Simulation summary

NaBaZrBiO6 [F-43m], +0.5% biaxial strain in the (001) plane by HSE06@PBE → calculated electronic band gap 3.07 eV
Tl5Te3 [I4/mcm], (100)-plane biaxial strain: +1% by DFT (PBEsol) → calculated electronic band gap 0.00 eV [experimental value: unstrained Tl5Te3 (body-centered tetragonal, I4/mcm): band gap 0 eV (a metal, no gap)]
BaHg2CTe [P3m1] by PET-MAD-S 1.6 (machine-learned potential) → lowest optical-branch frequency at the BZ center (negative for an imaginary mode) -35.16 cm-1
TiNbO4 [I-4m2] by HSE03 → magnetic moment 0.12 μB/atom
Ca2TiSnO6 [Fm-3m] by LAK (remark: doubtful: the cell is unstable against strain in DFT) → polycrystalline longitudinal sound velocity 8.204 km s⁻¹, shear sound speed (polycrystalline) 4.575 km s⁻¹, θD^el 654.8 K
CuSn5O6 [P4mm] by AM05 (remark: doubtful: it includes the strain energy of another functional's geometry) → E_f -1.10 eV/atom
LaAg2 [P6/mmm] by DFT (PBEsol) → density of electronic states g(E) within roughly 0.2 eV on either side of the Fermi level 0.887 states/eV per atom, mean magnitude of the group velocity on the Fermi surface 4.061 10⁵ m/s
WCr3O8 [Pm], (001)-plane biaxial strain: -1% by DFT (PBE) → density of electronic states g(E) within roughly 0.4 eV on either side of the Fermi level 0.327 states/eV per atom, spin polarisation in the vicinity of the Fermi level 78.13 %, highest spin moment of any atom 2.119 μB, elastic strain energy 1.423 meV atom⁻¹, mean biaxial stress (tension positive) -2.131 GPa
Li2ZnCdP2 [P-4m2], +2% uniaxial strain along [100] by HSE06@PBE → calculated smallest direct gap 1.639 eV
HfTiO4 (hafnium titanate) [C2/m], ε = +3% along [010], all other strain components zero by DFT (PBE) → elastic strain energy 10.90 meV atom⁻¹, uniaxial stress σ (positive in tension) 8.588 GPa
CoZrP2 [P4/nmm] by DFT (PBE) → volume per atom 14.4 Å³ per atom
Ta2TiC3 [P-3m1], in the unit cell of Hf2TiC3 by DFT (PBE) → density of electronic states g(E) within roughly 0.2 eV on either side of the Fermi level 0.345 states/eV per atom, unscreened plasma energy averaged over polarisation directions 6.115 eV, Drude plasma frequency for light polarized in the basal plane 6.084 eV, c-axis Drude plasma frequency 6.179 eV, direction-averaged ρλ 9.442 10⁻¹⁶ Ω m², basal-plane resistivity scaling figure of merit (ρ0λ) 9.490 10⁻¹⁶ Ω m²
CoAl (cobalt aluminide) [Pm-3m], in the unit cell of RuAl by LAK (remark: doubtful) → spin polarisation in the vicinity of the Fermi level -36.87 %
As2Te3 (arsenic tritelluride), sheet, in-plane εxx = εyy = +1.6% by PBE+D3 → ionization potential (IP) 4.94 eV
CdZnSe2 [P3m1] by HSE06+D3(BJ) → calculated electronic band gap 1.80 eV [experimental value: CdZnSe2 (alloy, F-43m): band gap 2.1 eV (experimental value quoted from Adachi's 2009 compilation)]
TiO2 [Pnma], -4.5% biaxial strain in the (001) plane by DFT (PBEsol) → volume per atom 15.9 Å³ per atom [experimental value: unstrained TiO2 (P42/mnm): volume 10.39 Å³/atom (300 K, diffraction)]